First-principles data

Formula & Symmetry & Case & Method & Remark & Result & experiment \\
\hline
CrPbO$_{4}$ & P2$_{1}$/c & - & PBE & - & incompressibility 29 GPa & bulk modulus = 57 GPa (powder, 295 K, X-ray diffraction in a diamond cell) \\
kagome Sn$_{2}$Fe$_{3}$ & - & - & r2SCAN & - & unit cell dimension a 5.334 Å; unit-cell edge length c 20.063 Å & a = 5.344, c = 19.845 Å (rhombohedral) \\
tetragonal InTlTe$_{2}$ & I4/mcm & - & r2SCAN & - & V/N 34.1 Å³ per atom & volume = 32.28 Å³/atom (diffraction) \\
nine-layer rhombohedral RuBaO$_{3}$ & - & - & r²SCAN0 & - & local spin moment on Ru 1.13 Bohr magnetons & - \\
alunite (KAl$_{3}$S$_{2}$O$_{14}$H$_{6}$) & - & - & r²SCAN0 & - & modulus of elasticity in shear (isotropic) 54.0 GPa; Young's modulus (isotropic average) 127 GPa; aggregate Poisson's ratio 0.179; single-crystal elastic constant C11 200 GPa; single-crystal elastic constant C12 51.2 GPa; single-crystal elastic constant C13 26.0 GPa & - \\
Ta$_{2}$SrO$_{6}$ & Pnma & - & AM05 & - & V/N 13.1 Å³ per atom & volume = 13.12 Å³/atom (diffraction) \\
inverse Heusler CoFe$_{2}$Si & - & - & optB88-vdW & - & V/N 11.0 Å³ per atom & - \\
inverse spinel Fe$_{2}$MgO$_{4}$ & Imma & - & PBE+D3 & D3 may have made this false; in the model cell's axes, which needn't be the real crystal's & single-crystal elastic constant C11 253 GPa; single-crystal elastic constant C12 101 GPa; single-crystal elastic constant C13 111 GPa; single-crystal elastic constant C33 231 GPa; single-crystal elastic constant C44 87.9 GPa; single-crystal elastic constant C66 53.9 GPa & - \\
alpha-CaB$_{4}$O$_{7}$ & - & - & vdW-DF2 & - & unit cell dimension a 7.924 Å; lattice constant b 10.012 Å; unit-cell edge length c 14.651 Å; unit cell parameter beta 121.17 deg & - \\
rock-salt LiBr & - & - & rev-vdW-DF2 & - & TO phonon frequency at Γ 168 1/cm & zone-centre TO phonon = 170.9 cm⁻¹ (300 K) \\
tetragonal TiBaO$_{3}$ & P4mm & - & vdW-DF3-opt2 & - & unit cell dimension a 3.975 Å; unit-cell edge length c 4.066 Å & a = 3.996, c = 4.029 Å (powder XRD) \\
CrCs$_{2}$O$_{4}$ & Pnma & - & B3LYP & - & E$_{f}$ -2.06 eV/atom & formation enthalpy = -341.57 kcal/mol (298 K) \\
Gd(NO3)(OH)2 & P21 & on the r2SCAN+rVV10 structure & B3LYP & - & calculated band gap 5.77 eV & - \\
InSmBa$_{2}$Te$_{5}$ & Cmc2$_{1}$ & on the r2SCAN+rVV10 structure & mTASK & 4f levels left out & calculated minimum vertical gap between the valence and conduction bands 1.73 eV & - \\
chrysoberyl (Al$_{2}$BeO$_{4}$) & - & - & BEEF-vdW & - & V/N 8.4 Å³ per atom & volume = 8.16 Å³/atom (diffraction) \\
fluorite CaF$_{2}$ & - & - & HSE06+D3 & - & calculated band gap 9.53 eV & band gap = 12.0 eV \\